Sb4SeTe5 (space group P2/m), Si substituting for Sb (next to 2 Se and 4 Te), 12.5% Si; DFT-LDA; theoretical HOMO-LUMO energy gap ΔE_HL: 0.000 eV
Cu2MoTi(100) (space group Pmn2_1, no. 31), slab thickness = 6.6 Å; DFT (PBE); average nearest-neighbor distance ⟨d_NN⟩: 2.512 Å; distance between the top and bottom atomic planes of the slab: 4.501 Å; minimum interatomic distance: 2.410 Å
BiSb3 (space group R3m, no. 160); DFT (PBEsol) (remark: doubtful); average DOS within approximately ±0.2 eV of the Fermi level: 0.061 states/eV per atom
3C-CSi (space group F-43m, no. 216); PET-OMAD-S (machine-learned potential); cell volume per atom: 10.3 Å³ per atom [measured: volume = 10.35 Å³/atom (diffraction)]
Nb3TiZr2 (space group P-6m2, no. 187); optB88-vdW; average DOS within approximately ±0.4 eV of the Fermi level: 1.357 states/eV per atom
Bi5SbSe6Te3, sheet; r2SCAN+D4 (remark: doubtful); electron affinity (EA): 4.63 eV
AsGa3PSb(11-20) (space group P3m1, no. 156), slab thickness = 8.0 Å; DFT (r2SCAN); electron affinity (EA): 4.01 eV
C6MoNbTa4 (space group Cm, no. 8); PET-MAD-S 1.6 (machine-learned potential); polycrystalline shear modulus in the Voigt-Reuss-Hill approximation: 137.5 GPa; Hill-averaged Young's modulus: 350.1 GPa; maximum zone-centre vibrational frequency of the computational cell: 662.4 1/cm; Hill-averaged Poisson ratio: 0.273; longitudinal acoustic velocity (polycrystalline average): 5.966 km s⁻¹; aggregate shear-wave velocity V_S: 3.336 km s⁻¹